Formula  Space group  Theory  Remark  Enthalpy of formation [eV per atom]  experimental value
HfZr7N8  C2/m, No. 12  DFT-r2SCAN  -  -1.99  -
InSb3Te6  Cm, No. 8  PET-MAD-S 1.6 (machine-learned potential)  doubtful: it includes the strain energy of another functional's geometry  -0.20  -
YAl4N5  I4/m  revTPSS  doubtful: it includes the strain energy of another functional's geometry  -1.21  -
Fe3Co4Ni5  Pm  SevenNet-0 (machine-learned potential)  -  -0.02  -
Al4Sb3As  P-43m, No. 215  DFT-r2SCAN  -  -0.32  -
Ti2TaGe3  P2/c, No. 13  PET-OMat-S (machine-learned potential)  -  -0.25  -
Y2ScInGa2N6  Cm, No. 8  DFT-r2SCAN  -  -0.97  -
ScNbS2Se2  P3m1, No. 156  PBE+D3(BJ)  -  -1.10  -
ramsdellite manganese dioxide  -  DFT (LDA)  not the ground state  -1.89  formation enthalpy = -520.1 kJ/mol (orthorhombic, 298 K)
HfZrTiGeO8  I-4, No. 82  WC  doubtful: it includes the strain energy of another functional's geometry  -3.01  -
GeSi2  C2/m  vdW-DF-cx  doubtful: it includes the strain energy of another functional's geometry  0.02  -
AuInO2  R-3m  DFT-PBEsol  -  -1.04  -
InAlAs2  Cm  AM05  doubtful: it includes the strain energy of another functional's geometry  -0.28  -
zirconium ditelluride (ZrTe2)  P-3m1, No. 164  PBE+D3(BJ)  -  -0.89  formation enthalpy = -294.1 kJ/mol (powder, 298.15 K, fluorine combustion calorimetry)
Nb4CN3  Pm-3m  DFT-r2SCAN  -  -1.01  -
ScFeCl6  R3, No. 146  DFT-PBEsol  doubtful: it includes the strain energy of another functional's geometry  -1.47  -
Ga2GeSiO7  Cm, No. 8  MACE-MPA-0 (machine-learned potential)  -  -2.17  -
Pb6S5Se  C2/m, No. 12  DFT-PBE  -  -0.55  -
BiSbAs2O10  P-1, No. 2  DFT-PBEsol  -  -0.91  -
CsSb2S4  P-1, No. 2  DFT (LDA)  doubtful: it includes the strain energy of another functional's geometry  -0.60  -
tetragonal CsAuI3  -  PBE+D3(BJ)  doubtful: it includes the strain energy of another functional's geometry  -0.96  -
W3Mo2Si10  Fmmm, No. 69  MACE-MPA-0 (machine-learned potential)  -  -0.42  -
Al4As3Sb  Amm2, No. 38  DFT-PBEsol  -  -0.33  -
TaVH  Cm  DFT-PBEsol  -  -0.18  -